{"compound": "Pb4C3Ge", "space_group": "P-4m2, No. 115", "system": "biaxial ε_∥ = -1%, (001) plane", "method": "DFT-r2SCAN", "out-of-plane strain ε_⊥ for the (001) orientation [%]": 1.071}
{"compound": "ordered Sn0.25Si0.25Ge0.5", "space_group": "Cm, No. 8", "system": "+2% [100] uniaxial strain", "method": "GFN1-xTB (tight binding)", "strain energy E_s [meV per atom]": 2.705, "applied uniaxial stress (σ > 0 for tension) [GPa]": 1.695}
{"compound": "TiVSi4", "space_group": "F222", "method": "DFT (LDA)", "density of states within about 0.2 eV of the Fermi energy [states/eV per atom]": 0.330}
{"compound": "MnFe2CoNi8 intermetallic", "space_group": "Pmm2, No. 25", "system": "+2.4% [010] uniaxial strain", "method": "DFT-PBE", "density of states within about 0.4 eV of the Fermi energy [states/eV per atom]": 0.846, "spin polarization P close to the Fermi level [%]": -37.87, "maximum site-projected spin moment [Bohr magnetons]": 3.300, "strain energy E_s [meV per atom]": 3.497, "applied uniaxial stress (σ > 0 for tension) [GPa]": 4.280}
{"compound": "zinc cadmium tungsten nitride (ZnCd2WN4)", "space_group": "Pc, No. 7", "system": "biaxial ε_∥ = -1.5%, (001) plane", "method": "DFT-r2SCAN", "volume [Å^3/atom]": 14.1}
{"compound": "white tin (Sn)", "method": "DFT-PBEsol", "softest optical mode frequency at q = 0 (negative if unstable) [cm-1]": 45.10}
{"compound": "lutetium manganese tin germanide (LuMn6Sn4Ge2)", "space_group": "P6/mmm, No. 191", "method": "DFT-PBE", "ΔH_f [eV atom⁻¹]": -0.21}
{"compound": "C40 TaSi2", "experimental value": "volume 14.47 Å³/atom (diffraction)", "method": "DFT-PBEsol", "volume [Å^3/atom]": 14.3}
{"compound": "ordered GaSe0.5S0.5", "system": "nanosheet", "method": "PBE0@PBE", "remark": "doubtful", "electron affinity [eV]": 3.13}
{"compound": "wurtzite CdS", "space_group": "P63mc", "experimental value": "volume 25.12 Å³/atom (diffraction)", "method": "DFT-PBE", "volume [Å^3/atom]": 26.1}
{"compound": "vanadium oxide (V2O5)", "system": "nanosheet, +3% uniaxial strain along the shortest lattice vector, other dimensions fixed", "method": "DFT-HSE06", "electron affinity [eV]": 6.20}
{"compound": "CaFe2Al2O7", "space_group": "R-3c", "method": "PBE+U", "net magnetization [μB/atom]": 0.00}
{"compound": "bismuth selenide (Bi8Se9)", "space_group": "R-3m, No. 166", "method": "GFN1-xTB (tight binding)", "remark": "without LO-TO splitting", "maximum zone-center phonon frequency (no LO-TO splitting) [cm-1]": 228}
{"compound": "ordered In0.5Al0.5P", "space_group": "P3m1, No. 156", "method": "DFT-PBE", "ρ [g/cc]": 3.601, "mean nearest-neighbour (NN) spacing [Å]": 2.432, "cell length a [Å]": 4.038, "c-axis lattice parameter [Å]": 6.653, "mean bond length between the P site and its 4 nearest neighbours [Å]": 2.482}
{"compound": "indium chloride (InCl3)", "system": "nanosheet", "method": "PBE0@PBE", "IP [eV]": 9.57}
{"compound": "InGa3P4", "space_group": "P3m1", "method": "DFT-PBE", "isotropic shear modulus μ (Hill approximation) [GPa]": 43.37, "Young's modulus (Voigt–Reuss–Hill average) [GPa]": 108.0, "C11 [GPa]": 131.6, "C12 [GPa]": 43.70, "C13 [GPa]": 30.91}
{"compound": "calcium zinc antimonide (CaZn2Sb2)", "space_group": "P-3m1, No. 164", "method": "DFT-PBE", "density of states within about 0.2 eV of the Fermi energy [states/eV per atom]": 0.043}
{"compound": "YYbAl2O6", "space_group": "P-3m1", "method": "DFT-PBEsol", "total (electronic + ionic) dielectric constant": 15.6}
{"compound": "BiSbO4", "space_group": "Cmmm, No. 65", "system": "at a pressure of 12 GPa", "method": "DFT-PBEsol", "softest optical mode frequency at q = 0 (negative if unstable) [cm-1]": -83.41}
{"compound": "RuCoGa2 intermetallic", "space_group": "P4/mmm, No. 123", "system": "at a pressure of 6 GPa", "method": "DFT-r2SCAN", "density of states within about 0.2 eV of the Fermi energy [states/eV per atom]": 0.474, "mean Fermi speed [10⁵ m/s]": 4.337}
{"compound": "Hf2PbSi", "space_group": "Pmn21", "method": "DFT-PBE", "ρ [g/cc]": 11.66, "mean nearest-neighbour (NN) spacing [Å]": 2.722, "cell length a [Å]": 3.954, "lattice constant b [Å]": 7.483, "c-axis lattice parameter [Å]": 5.701, "average first-shell bond length around the Hf site [Å]": 2.807}
{"compound": "Cd5Se2Te3", "space_group": "I-4m2", "method": "DFT-r2SCAN", "calculated smallest valence-to-conduction band gap at the same k-point [eV]": 0.952}
{"compound": "indium niobium oxide (InNbO4)", "space_group": "Cmmm, No. 65", "method": "DFT-PBE", "average electron effective mass [mₑ]": 0.63}
{"compound": "Pt2CuAl6", "space_group": "I4/mmm", "system": "+0.75% biaxial strain in the (001) plane", "method": "DFT-PBE", "cell length a [Å]": 4.191, "c-axis lattice parameter [Å]": 17.62, "ρ [g/cc]": 6.605, "mean nearest-neighbour (NN) spacing [Å]": 2.550, "distance from copper to the closest atom in its first coordination shell [Å]": 2.530, "maximum first-shell bond length around copper [Å]": 2.530}
{"compound": "fluorite-type CoSi2", "space_group": "Fm-3m, No. 225", "method": "DFT-PBE", "density of states within about 0.2 eV of the Fermi energy [states/eV per atom]": 0.354, "mean Fermi speed [10⁵ m/s]": 7.289}
{"compound": "SiSn", "space_group": "R-3m", "system": "+1% biaxial strain in the (11-20) plane", "method": "PET-OMat-S (machine-learned potential)", "softest optical mode frequency at q = 0 (negative if unstable) [cm-1]": 52.26}
{"compound": "vanadium oxide (V6O13)", "space_group": "C2/m, No. 12", "system": "biaxial ε_∥ = -0.5%, (001) plane", "method": "DFT-PBE", "net magnetization [μB/atom]": 0.21}
{"compound": "ordered ZrGe0.5Si0.5O4", "space_group": "I-4, No. 82", "system": "biaxial ε_∥ = +1%, (100) plane", "method": "DFT-PBE", "reciprocal of the direction-averaged inverse hole effective mass [mₑ]": 1.528, "strain energy E_s [meV per atom]": 1.899, "mean biaxial stress (tension positive) [GPa]": 3.199}
{"compound": "cubic perovskite PbSnO3", "experimental value": "PbSnO3 (Fd-3m): band gap 2.8 eV (powder, UV-vis diffuse reflectance)", "method": "DFT-r2SCAN", "calculated smallest valence-to-conduction band gap at the same k-point [eV]": 3.299}
{"compound": "ordered ZrSi0.5Ge0.5", "space_group": "Pmmm, No. 47", "method": "DFT-PBE", "density of states within about 0.2 eV of the Fermi energy [states/eV per atom]": 0.405}
{"compound": "tantalum ruthenium oxide (TaRuO4)", "space_group": "P21/c, No. 14", "method": "DFT-PBE", "volume [Å^3/atom]": 10.4}
{"compound": "SbB7N8", "space_group": "Amm2, No. 38", "method": "GFN1-xTB (tight binding)", "volume [Å^3/atom]": 10.5}